| Crystal | Space group | System | observed | Functional | Result |
|---|---|---|---|---|---|
| Au2 K1 Rb1 | Fm3̄m | - | - | DFT-PBE | average volume per atom 34.8 Å^3/atom |
| Li3As | Fm-3m | - | Li3As (P63/mmc): volume = 16.27 Å³/atom (diffraction) | PET-OMat-S (machine-learned potential) | average volume per atom 14.3 Å^3/atom |
| O6 Pb2 Sn1 Ti1 | P4mm | - | - | DFT-PBE | lowest optical-branch frequency at the BZ center (negative for an imaginary mode) 30.34 cm^-1; mean high-frequency relative permittivity 5.922; isotropically averaged refractive index n(λ → ∞) 2.433; n_e − n_o -0.103 |
| TlInBi2 | P4/mmm | - | - | PBE+SOC | mean density of states in a window of roughly ±0.2 eV centred on E_F 0.532 states/eV per atom |
| Mn2 O5 Sr2 | P4/mmm | spin-unpolarized | - | DFT-PBEsol | calculated VBM–CBM gap 0.00 eV |
| Al1 B1 N2 | P3m1 | - | - | GW (G₀W₀@PBEsol) | calculated minimum direct band gap 6.343 eV |
| Al3 As2 Ga3 P4 | Pmm2 | - | - | GFN1-xTB (tight binding) | lowest optical-branch frequency at the BZ center (negative for an imaginary mode) 52.16 cm^-1 |
| Pd3Cu | I4/mmm | - | - | EAM (force field) | B_0 179 GPa |